DFT results

Crystal; Symmetry; expt.; Theory; Volume [Å³/atom]
Ta2O3(C2O4)2; Cmmm; -; r2SCAN+rVV10; 14.3
Ca2H5Rh2; No. 123; -; r2SCAN; 10.3
P2S6Sr2; No. 14; -; r2SCAN+rVV10; 23.6
N2PaTh; No. 166; -; r2SCAN; 16.1
NbRbS2Se; No. 9; -; r2SCAN+rVV10; 27.0
P2SeY3; No. 71; -; r2SCAN; 23.2
CsFPb2S2; No. 8; -; r2SCAN; 28.4
Al2La5Sc; No. 38; -; PBEsol; 27.8
Ba2Cl6Ra; No. 189; -; r2SCAN+rVV10; 29.7
Cu8KSe8; No. 65; -; r2SCAN; 21.8
Li2GePo3; Cmc21; -; HSE06; 33.6
N2WZn; No. 194; -; HSE06; 11.4
Be3Rh; No. 164; -; r2SCAN; 9.4
Na2Sb2SrZn; No. 26; -; r2SCAN+rVV10; 27.5
GeTe6Ti; No. 12; -; r2SCAN+D4; 30.2
sodium cyanate; No. 160; volume 13.93 Å³/atom (diffraction); r2SCAN; 13.8
BiPtSr; No. 187; -; r2SCAN+rVV10; 27.5
In2PdTe3; No. 164; -; PBEsol; 26.1
BaHf4S8; No. 166; -; r2SCAN; 26.5
PdPo2; P-3m1; -; PBE; 28.1
MnP-type molybdenum monoarsenide; -; -; PBE; 16.4
Ra2PbBi2; Immm; -; r2SCAN+rVV10; 40.8
AlC2CsO6; No. 166; -; HSE06; 13.2
TaB2PO8; R3; -; r2SCAN+rVV10; 15.2
Mg5Ga3Sn; Amm2; -; r2SCAN; 20.9
F13Hf2Na5; No. 12; volume 13.40 Å³/atom (293 K, diffraction); r2SCAN; 13.1
Al2Ga3Sb4Si; No. 1; -; r2SCAN; 27.6
KLaS4Si; No. 4; -; r2SCAN; 26.3
Be2I7Li3; No. 5; -; r2SCAN+rVV10; 32.1
Li5O7TaZr; No. 12; -; HSE06; 9.8
S8V3; No. 164; -; r2SCAN; 18.7
calcium sulphate; No. 63; volume 12.76 Å³/atom (diffraction); r2SCAN; 13.8